SrGa2As2 in P2/m / r2SCAN, without spin-orbit coupling, over all directions / electron effective mass 0.16 m_e
Bi₂O₁₂S₃ in C2/c / r2SCAN, at 300 K with vibrations / volume at 300 K with vibrations by r2SCAN 14.51 Å³ per atom
CdGeIn₂N₄ in I4̄2m / G0W0@r2SCAN / computed excess of the least direct gap over the band gap by G0W0, before the exciton 0.00 eV
Th2Au3Al4Si2 in Cmmm, (130) surface / DFT (r2SCAN) / work function 3.35 eV
BrF5 in Cmc21 / HSE06+D3 / magnetic moment 0.00 μB/atom
CaO₄Sc₂ in Pnma / hybrid DFT (HSE06) / lattice thermal conductivity along a at 300 K by the Boltzmann equation in HSE06 4.64 W/(m K) / lattice thermal conductivity along b at 300 K by the Boltzmann equation in HSE06 11.02 W/(m K) / lattice thermal conductivity along c at 300 K by the Boltzmann equation in HSE06 4.64 W/(m K) / free path beyond which half of the heat is carried at 300 K by the Boltzmann equation in HSE06 19.6 nm / mean lattice thermal conductivity with one isotope of each element at 300 K by the Boltzmann equation in HSE06 6.80 W/(m K) / share of the heat-carrying phonons' scattering that is by four-phonon collisions at 300 K by the Boltzmann equation in HSE06 10.0 %
MgSc2Te4 in Fd-3m / hybrid DFT (HSE06) / computed least direct gap 1.13 eV
La₄SrZn₅ in P4/mmm / r2SCAN+rVV10 / density 6.08 g/cm³ / energy above competing phases 19 meV/atom / cohesive energy 3.02 eV/atom / states at Fermi level 0.75 per eV per atom
epsilon-Ag2V4O11 in C2/m / hybrid DFT (HSE06) / computed band gap 2.20 eV [expt.: Ag2V4O11 (C2/m): band gap = 2.0 eV (nanostructure, diffuse reflectance)]
CdCl₈Na₆ in Fm3̄m / DFT (r2SCAN) / bulk modulus 23 GPa
Tm2CO in C2/c / DFT (r2SCAN) (remark: 4f moments left out) / magnetic moment 0.00 μB/atom
(101) In₆LiZr surface in P4/mmm / DFT (r2SCAN) / surface energy 0.68 J/m2
Ir₅Ta₄ in Immm / Eliashberg theory (on r2SCAN's linear response, with PBEsol's spin-orbit correction) / Sommerfeld coefficient γ in r2SCAN, with any correction for spin-orbit coupling 11.87 mJ/(mol K²) / superconducting temperature by anisotropic Eliashberg theory in r2SCAN, with any correction for spin-orbit coupling 0.5 K / electron-phonon coupling λ 0.37 / superconducting temperature by isotropic Eliashberg theory in r2SCAN, with any correction for spin-orbit coupling 0.0 K / product of λ and the phonons' mean square energy in r2SCAN, with any correction for spin-orbit coupling 95 meV² / logarithmic mean energy of the phonons that couple 13.5 meV
pseudobrookite-type FeO₅Ti₂ / hybrid DFT (HSE06) / computed least direct gap 1.82 eV
O₂Pr₂Se in P3̄m1 / DFT (r2SCAN) / lattice thermal conductivity along a at 300 K by the Boltzmann equation in r2SCAN 14.80 W/(m K) / lattice thermal conductivity along b at 300 K by the Boltzmann equation in r2SCAN 14.80 W/(m K) / lattice thermal conductivity along c at 300 K by the Boltzmann equation in r2SCAN 10.17 W/(m K) / free path beyond which half of the heat is carried at 300 K by the Boltzmann equation in r2SCAN 48.6 nm / mean lattice thermal conductivity with one isotope of each element at 300 K by the Boltzmann equation in r2SCAN 13.54 W/(m K) / share of the heat-carrying phonons' scattering that is by four-phonon collisions at 300 K by the Boltzmann equation in r2SCAN 5.4 %
AgTeY₂ in Cmcm / hybrid DFT (HSE06) / formation energy -0.91 eV/atom